Computed values

Q: What does GGA-PBE give for Mo4S7Se (R3m) (on the lattice of Sn4S7Se)?
A: The largest spin moment on one atom is 1.457 μB.

Task: estimate the PBE+U result for Mn3SO6 (R3).
Answer: largest spin moment on one atom 4.610 μB

Experimentally, MnAlF5 (phase not stated) has an ordered moment of 4.05 μB (for Mn, 1.2 K).
Task: estimate the DFT-LDA result for MnAlF5 (Cmcm) (spins alternating (001) planes).
Answer: largest spin moment on one atom 4.881 μB

Task: estimate the PBE+U result for orthorhombic InV$_{3}$O$_{8}$ (Pnnm, #58).
Answer: largest spin moment on one atom 1.860 μB

Q: What does HSE06 hybrid DFT give for VCuI2H (P2/m) (remark: doubtful: differences from other cells or methods may come from unequal k-meshes, smearings or other settings)?
A: The largest spin moment on one atom is 1.939 μB.

Q: What does r2SCAN meta-GGA give for spinel CoCr$_{2}$O$_{4}$ (Fd$\bar{3}$m, #227)?
A: The largest spin moment on one atom is 2.880 μB.

Q: What does TPSS give for tetragonal VF$_{2}$ (P4$_{2}$/mnm, #136) (+0.5% (001) biaxial strain)?
A: The largest spin moment on one atom is 2.682 μB.

Task: estimate the PW91 result for hexagonal CsTiBr$_{3}$ (P6$_{3}$/mmc, #194) (+2% (0001) biaxial strain) (remark: doubtful: the k-mesh, or the interpolation on it, may be too coarse).
Answer: largest spin moment on one atom 1.242 μB

Q: What does GGA-PBE give for monoclinic NbTi$_{3}$O$_{8}$ (C2/m, #12) (-2.4% (001) biaxial strain)?
A: The largest spin moment on one atom is 0.000 μB, the energy relative to the unstrained cell is 11.78 meV/atom and the mean in-plane stress, positive in tension is -7.022 GPa.

Task: estimate the PBE+U result for orthorhombic Gd$_{2}$Cu$_{9}$Al (Cmmm, #65).
Answer: largest spin moment on one atom 6.930 μB

Q: What does GGA-PBEsol give for rhombohedral Bi$_{2}$AlFeO$_{6}$ (R3, #146) (uniaxially strained by +3% along [0001]) (remark: not the ground state)?
A: The largest spin moment on one atom is 3.948 μB, the energy relative to the unstrained cell is 4.555 meV/atom and the uniaxial stress, positive in tension is 4.447 GPa.

Q: What does PBE+U give for Na3Li2FeF8 (R-3m)?
A: The largest spin moment on one atom is 4.420 μB.

Q: What does r2SCAN meta-GGA give for cubic CaCr$_{3}$Ni$_{4}$O$_{12}$ (Im$\bar{3}$, #204)?
A: The largest spin moment on one atom is 2.850 μB.

Q: What does r2SCAN meta-GGA give for cubic Ag$_{2}$Ni$_{2}$OF$_{6}$ (Fd$\bar{3}$m, #227)?
A: The largest spin moment on one atom is 1.780 μB.

In experiments on MnTiO3 (R-3), the ordered moment is 4.529 μB (for Mn, 5 K, neutron powder diffraction).
Q: What does PBEsol+U give for orthorhombic MnTiO$_{3}$ (Imma, #74) (remark: not the ground state)?
A: The largest spin moment on one atom is 4.606 μB.

Task: estimate the GGA-PBEsol result for CaMn4O8 (R-3m) (remark: doubtful).
Answer: largest spin moment on one atom 2.121 μB

Measurements on NaFeF3 (Pnma) find an ordered moment of 4.25 μB (for Fe, at 2 K, by neutron diffraction, on a powder).
Q: What does PBE0 give for orthorhombic NaFeF$_{3}$ (Cmcm, #63) (↑↓↑↓ spin stacking of (010) planes)?
A: The largest spin moment on one atom is 3.505 μB.

Task: estimate the PBE+U result for tetragonal LaCoF$_{6}$ (P4$_{2}$/mcm, #132).
Answer: largest spin moment on one atom 3.280 μB

Task: estimate the DFT-LDA result for trigonal VSnS$_{4}$ (P3m1, #156) (↑↓↑↓ spin stacking of (0001) planes).
Answer: largest spin moment on one atom 1.054 μB

Q: What does PBE+U give for Na3Cr2SbO6 (C2/m)?
A: The largest spin moment on one atom is 3.720 μB.

Task: estimate the r2SCAN meta-GGA result for tetragonal CsK$_{2}$Ni$_{2}$F$_{7}$ (I4/mmm, #139).
Answer: largest spin moment on one atom 1.740 μB

Task: estimate the GGA-PBE result for layered perovskite Sr2RuO4 (I4/mmm) (+2% biaxial strain in the (100) plane) (remark: doubtful).
Answer: largest spin moment on one atom 0.128 μB

Task: estimate the PBE0 result for ilmenite-type MnSnO$_{3}$.
Answer: largest spin moment on one atom 4.576 μB

Measurements on unstrained KNiF3 (cubic, Pm-3m) find an ordered moment of 2.2 μB (for Ni, 4.2 K).
Task: estimate the PBE+U result for cubic perovskite KNiF$_{3}$ (Pm$\bar{3}$m, #221) (uniaxially strained by +1.2% along [110]).
Answer: largest spin moment on one atom 1.820 μB